Calculated properties

According to DFT-LDA, rhombohedral ZrTiSnS6 (R-3, rhombohedral) (100% unlike-species pairs, R-3 ordering) has a direction-averaged hole mass mh (harmonic mean) of 0.753 mₑ.

At the r2SCAN meta-GGA level, Mg4ZnSe5 (R3m) shows a direction-averaged hole mass mh (harmonic mean) of 0.530 mₑ.

At the r²SCAN-L level, rhombohedral Li2CaPbCl6 (R3, rhombohedral) (ε = +3% along [0001], all other strain components zero) (remark: doubtful) shows a direction-averaged hole mass mh (harmonic mean) of 2.914 mₑ.

At the r²SCAN+D3(BJ) level, monoclinic C7H4F2Se (P2_1/m, monoclinic) (P = 0.5 GPa) (remark: doubtful: the cell isn't fully relaxed) shows a direction-averaged hole mass mh (harmonic mean) of 4.691 mₑ.

At the r2SCAN meta-GGA level, monoclinic Cs2Hg2Br2I3Cl (Pm, monoclinic) (under uniaxial strain of +1.6% in the [001] direction) (remark: doubtful: the cell may not be fully relaxed) shows a direction-averaged hole mass mh (harmonic mean) of 1.936 mₑ.

At the r2SCAN meta-GGA level, InB2N3 (P63/m) (at 2 GPa) shows a direction-averaged hole mass mh (harmonic mean) of 1.590 mₑ.

At the rVV10 level, tetragonal GeSe2 (I-42d, tetragonal) (biaxially strained by +0.8% in the (001) plane) (remark: doubtful: it relaxed to a cell whose proportions differ from the given one's by over 8%) shows a direction-averaged hole mass mh (harmonic mean) of 0.338 mₑ, a strain energy of 0.110 meV per atom and an average of the two in-plane principal stresses (tension taken as positive) of 0.090 GPa.

In the lab, WS2 (single-layer 2H, P63/mmc) shows a hole mass of 0.45 m_e (monolayer, doped, 85 K, ARPES). According to GFN1-xTB (tight binding), hexagonal WS2 (P-6m2, hexagonal) (biaxially strained by +0.75% in the (0001) plane) (remark: doubtful: it relaxed to a cell whose proportions differ from the given one's by over 8%) has a direction-averaged hole mass mh (harmonic mean) of 0.673 mₑ, a strain energy of 1.417 meV per atom and an average of the two in-plane principal stresses (tension taken as positive) of 1.697 GPa.

At the rVV10 level, C6H14N4O6 (P21/c) (remark: doubtful) shows a direction-averaged hole mass mh (harmonic mean) of 5.496 mₑ.

According to OFR2, Zr4Rh4SbAs3 (P-43m) (-2.25% uniaxial strain along [001]) has a direction-averaged hole mass mh (harmonic mean) of 0.365 mₑ.

At the r2SCAN meta-GGA level, rhombohedral InGa3Al4P8 (R3m, rhombohedral) shows a direction-averaged hole mass mh (harmonic mean) of 0.405 mₑ.

According to AM05, monoclinic RbTaP2O8 (C2/m, monoclinic) (ε = +1.5% along [001], all other strain components zero) (remark: doubtful) has a direction-averaged hole mass mh (harmonic mean) of 3.666 mₑ.